DFT results

Q: What does DD-r2SCANH give for GeHgSe4Sr (Ama2)?
A: The computed maximum gap around the Fermi energy is 2.417 eV and the computed energy separation between the highest filled and lowest empty states is 2.417 eV.
Experiment gives it a band gap of 2.42 eV (powder).

Task: estimate the DFT (PBEsol) result for potassium incorporated on the cesium sublattice in CdCsLiTe2 (I-4m2) (1 out of 9).
Answer: substitutional energy 0.34 eV

Task: estimate the DFT (r2SCAN) result for a neutral missing silicon atom (site 1 of 9) in CSi9Sn2 (P3m1) (36-atom cell, chemical potentials of the pure elements) (remark: doubtful: a label or description may not fit the structure that was computed).
Answer: energy of formation 1.11 eV

Task: estimate the DFT (r2SCAN) result for Sn substituting for Zn in LaAgZn2 (Fm-3m) (1 in 16).
Answer: electronic density of states near the Fermi level (within about 0.4 eV) 0.423 states/eV per atom

Task: estimate the hybrid DFT (HSE06) result for the Ga2HfMo2 (100) surface (P4/mbm) (thickness t = 10.3 Å).
Answer: electron work function 4.19 eV

Q: What does DFT (r2SCAN) give for C substituting for B (3-fold site) in MgCrFe2B4 (Pmmm) (1 in 16) (remark: doubtful: the cells may be in different spin or electronic states, so their differences needn't come from the stated change)?
A: The electronic density of states near the Fermi level (within about 0.4 eV) is 0.296 states/eV per atom, the DOS spin polarization near EF is -31.60 % and the total spin magnetic moment of the cell is 8.304 μB.

Task: estimate the rev-vdW-DF2 result for a sheet of PtS3Se7Sn4 (Cm) (2-layer stack) (remark: doubtful).
Answer: electron band mass 0.65 m_0

Task: estimate the DFT (r2SCAN) result for the (010) surface of Ge4S2SeTe (P21/m) (3.9 Å film) (remark: doubtful: it includes the strain energy of another functional's geometry).
Answer: surface energy σ 0.09 J m⁻²

Task: estimate the DFT (r2SCAN) result for neutral antisite cadmium on the tellurium sublattice (site 2 of 7) in Cd6HgTe7 (R3m) (42-atom cell, chemical potentials of the pure elements) (remark: doubtful).
Answer: energy of formation 3.32 eV

Task: estimate the hybrid DFT (HSE06) result for a neutral Ba vacancy in BaSrZnWO6 (F-43m) (40-atom cell) (remark: doubtful: the run may have ended in a false, metastable or unconverged electronic or spin state).
Answer: computed maximum gap around the Fermi energy 4.263 eV, computed energy separation between the highest filled and lowest empty states 0.000 eV and maximum spin magnetic moment on a single atom 0.125 μB
In experiments on undoped BaSrZnWO6 (Fm-3m), the band gap is 3.5 eV (powder, 295 K, diffuse reflectance).

Task: estimate the BEEF-vdW result for a neutral Cu-on-Au antisite (site 1 of 2) in Ba2Au3Cu (Fmmm) (36-atom cell, from the pure elements) (remark: doubtful: it includes the strain energy of another functional's geometry).
Answer: energy of formation 0.86 eV

Task: estimate the BEEF-vdW result for Cu6LaPd6 (C2/m).
Answer: electronic density of states near the Fermi level (within about 0.4 eV) 0.319 states/eV per atom

Q: What does DFT (r2SCAN) give for CGaMo2 (R3m)?
A: The lattice parameter along the a axis is 3.024 Å and the unit cell dimension c is 19.92 Å.

Q: What does DFT (PBEsol) give for MoNb2NiTi2 (P4mm)?
A: The V/N is 15.4 Å3/atom.

Q: What does DFT (r2SCAN) give for the (100) surface of NbMo (P4/nmm) (6.8 Å film)?
A: The electron work function is 4.57 eV.

Q: What does N12 give for the Au3Ca4Rh (10-10) surface (R-3m) (thickness t = 7.2 Å) (remark: doubtful: it includes the strain energy of another functional's geometry)?
A: The surface energy σ is 0.81 J m⁻².

Task: estimate the HSEsol result for C4CrTa2Zr (C2/m).
Answer: computed band gap 0.00 eV

Q: What does DD-r2SCANH give for a neutral interstitial lithium atom in caesium tetrachloroferrate(III) (CsFeCl4) (Pnma) (supercell size: 24 atoms) (remark: doubtful)?
A: The computed maximum gap around the Fermi energy is 2.596 eV.

Task: estimate the hybrid DFT (HSE06) result for IrRu2W (Cmcm).
Answer: V/N 13.9 Å3/atom

Q: What does DFT (r2SCAN) give for SrTeO4 (P2/c)?
A: The V/N is 14.6 Å3/atom.
In the lab, SrTeO4 (Pbcn) shows a volume of 15.40 Å³/atom (295 K, diffraction).

Q: What does r2SCAN+SOC give for the (100) surface of Pt4Pd4Bi (I4/mmm) (16.9 Å film) (remark: doubtful: it includes the strain energy of another functional's geometry)?
A: The surface energy σ is 1.69 J m⁻².

Q: What does DFT (r2SCAN) give for a neutral missing silver atom in AgCa2In8 (P4/mmm) (supercell size: 44 atoms)?
A: The electronic density of states near the Fermi level (within about 0.4 eV) is 0.422 states/eV per atom.

Q: What does r2SCAN+D3(BJ) give for S8SnTaTi2 (P2/m)?
A: The optical reflectance for 589 nm light is 36.99 %, the index of refraction n for 589 nm light is 3.338, the extinction coefficient k at 589 nm is 1.540, the index of refraction n for 193 nm light is 2.119 and the extinction coefficient k at 193 nm is 1.966.

Task: estimate the DFT (PBEsol) result for CdZn4Te5 (Cm) (remark: without LO-TO splitting).
Answer: maximum zone-center phonon frequency (no LO-TO splitting) 186 cm-1

Task: estimate the DFT (r2SCAN) result for C2NTi6 (P42/mnm).
Answer: electronic density of states near the Fermi level (within about 0.4 eV) 0.555 states/eV per atom

Task: estimate the SOGGA result for Zn substituting for Ge (9-fold site) in LaNi6Ge4 (P-6m2) (1 in 12).
Answer: substitutional energy 1.18 eV

Q: What does optB88-vdW give for Cu2GeHgSe3Te (Amm2)?
A: The computed band gap is 0.00 eV.

Task: estimate the hybrid DFT (HSE06) result for MoMn2Si (C2/m).
Answer: electronic density of states near the Fermi level (within about 0.4 eV) 0.161 states/eV per atom, Voigt–Reuss–Hill shear modulus 169.6 GPa, Young's modulus (Voigt–Reuss–Hill average) 424.4 GPa, c11 486.3 GPa, c12 203.1 GPa and c13 160.8 GPa

Task: estimate the r2SCAN+SOC result for the (110) surface of MgY2Ag (P4/mmm) (7.8 Å film) (remark: doubtful: it includes the strain energy of another functional's geometry).
Answer: surface energy σ 1.08 J m⁻²

Task: estimate the DFT (r2SCAN) result for MoRu7 (P-6m2).
Answer: lattice parameter along the a axis 2.717 Å, unit cell dimension c 17.22 Å, mass density 12.12 g cm⁻³, ⟨dNN⟩ 2.648 Å and closest atom–atom distance 2.630 Å

Task: estimate the DFT (PBEsol) result for the BaGe2MgPt (100) surface (I-4m2) (thickness t = 4.4 Å).
Answer: electron work function 2.81 eV

Task: estimate the DFT (PBEsol) result for AgCu2Sn3 (R-3c).
Answer: ΔEf -0.02 eV per atom